First-principles data

Sc2Si2N4Se (No. 4) by r²SCAN+rVV10 → density 4.06 g/cm³, energy above competing phases 187 meV/atom, cohesive energy 5.98 eV/atom
Ni3(AsO4)2 (No. 166) by r²SCAN+U → calculated least direct gap 2.92 eV
Ba2CuCoN2 (No. 14) by r2SCAN → volume 21 Å³ per atom
CaTi5Ag (No. 191) by r2SCAN → largest atomic moment 1.10 μB, magnetisation 0.00 T, size of the spin polarisation at Fermi level 0.00 %, lead of parallel spins over the best other order -32 meV per magnetic atom
VSbP (No. 12) by r²SCAN+rVV10 → density 6.38 g/cm³, energy above competing phases 434 meV/atom, cohesive energy 3.95 eV/atom, states at Fermi level 0.24 per eV per atom
YBO3 (No. 62) by r2SCAN → volume 13 Å³ per atom; vs expt.: YBO3 (Cmcm): volume 10.89 Å³/atom (diffraction)
TiRu3B2 (Pmmn) by r2SCAN → formation energy -0.5 eV per atom
W2SiO6 (No. 4) by r2SCAN → formation energy -2.3 eV per atom
CsPaSe3 (No. 63) by HSEsol → calculated band gap 2.1 eV
MgGa2MoS6 (No. 15) by r2SCAN → magnetic moment 0.0 μB per atom
NiAlS2 (No. 24) by r2SCAN → magnetic moment 0.2 μB per atom
As2TeS2 (Cmc21) by HSE06 → calculated band gap 1.7 eV
BaSn2AsN (No. 33) by r2SCAN → density 5.51 g/cm³, energy above competing phases 66 meV/atom, cohesive energy 3.74 eV/atom
LaAsS (Pnma) by r²SCAN+rVV10 → shear modulus 46 GPa, Young's modulus 115 GPa
CaFeO2 (No. 12) by PBEsol+DMFT at 600 K → share of one kind of magnetic ion in the states at the poorer edge of the gap by DMFT 80 %
NbIn2Sn (No. 2), spin polarisation off by r2SCAN → volume 24 Å³ per atom
Fe2Pd (I4/mmm) by r2SCAN → density 9.15 g/cm³, cohesive energy 4.52 eV/atom, states at Fermi level 0.813 per eV per atom
Pt2Au2ZrO5 (No. 31) by r2SCAN → density 11.87 g/cm³, energy above competing phases 175 meV/atom, cohesive energy 5.05 eV/atom
Ni3Fe2GeO8 (No. 166) by r²SCAN+U → largest atomic moment 3.70 μB, magnetisation 0.33 T, lead of parallel spins over the best other order -133 meV per magnetic atom
MgV2Se3 (P63/mmc) by r²SCAN+rVV10 → shear modulus 49 GPa, Young's modulus 123 GPa
MnFeSi5 (No. 129) by r2SCAN → volume 13 Å³ per atom
CoSbF6 (No. 143) by r²SCAN+U+rVV10 → density 4.59 g/cm³, energy above competing phases 42 meV/atom
Cd4NiO5 (No. 166), start: HSE06 by spin-polarised G0W0 from HSE06 → margin from the conduction edge up to the lowest empty d level by G0W0 from HSE06 3.15 eV
LuFe10Si2 (No. 71) by r2SCAN → shear modulus 85 GPa, Young's modulus 214 GPa